Within PBEsol, silica (SiO2) [P1] is found to have a theoretical maximum gap around the Fermi energy of 5.735 eV and a theoretical gap between the highest occupied and lowest unoccupied levels of 5.735 eV. In experiments on SiO2 (phase not stated), the band gap is 8.8 eV (approximate value). Al2IrTi(100) [I-4m2] (slab thickness = 9.7 Å) was studied in HSE06, where its theoretical band gap Eg equals 0.0 eV. An As_{Sb} center (site 3 of 7) in Ga5In2Sb7 [Cm] (1 in every 21 substituted) was studied in r²SCAN, where its substitutional energy equals -0.4 eV. Within HSE06, the (10-11) surface plane of yttrium disilicide (YSi2) [P6/mmm] (slab thickness = 15.7 Å) (remark: doubtful: it includes the strain energy of another functional's geometry) is found to have a γ_surf of 0.6 J/m2. Within PBEsol+DMFT, the (100) surface of PdAgF4 [C2/m] (7.1 Å film) is found to have a theoretical band gap Eg of 0.0 eV. The (110) surface of Hf4MoPd [P4/mmm] (9.4 Å film) was studied in rMS-RPBEl (remark: doubtful: it includes the strain energy of another functional's geometry), where its γ_surf equals 1.8 J/m2. Within HSE06, a Ga_{Zn} center in Zn2RuY [I4/mmm] (1 in every 16 substituted) is found to have a density of states within about 0.4 eV of the Fermi energy of 0.284 states/eV per atom. A neutral V_{Ag} center in CuAg4 [C2/m] (30-atom cell, Cu-rich growth conditions) was studied in optB88-vdW (remark: doubtful: it includes the strain energy of another functional's geometry), where its formation energy E_f equals 0.8 eV. Within PBEsol, a neutral Ba vacancy (4-fold site) in Ba4MgIn [P4/mmm] (24-atom cell) is found to have a density of states within about 0.4 eV of the Fermi energy of 1.130 states/eV per atom. An As_{O} center (site 1 of 6) in Bi2S3O12 [C2/c] (1 in every 24 substituted) was studied in HSE06 (remark: doubtful), where its theoretical maximum gap around the Fermi energy equals 2.440 eV. A S_{N} center (site 5 of 5) in Ga2In3Sc3N8 [C2/m] (1 in every 24 substituted) was studied in optB88-vdW (remark: doubtful: it includes the strain energy of another functional's geometry), where its substitutional energy equals 1.0 eV. Within HSE06, PtNbGe(001) [Pnma] (slab thickness = 7.5 Å) is found to have a theoretical band gap Eg of 0.0 eV. Experimentally, bulk PtNbGe (Pnma) has a band gap of 0 eV (metallic, no gap).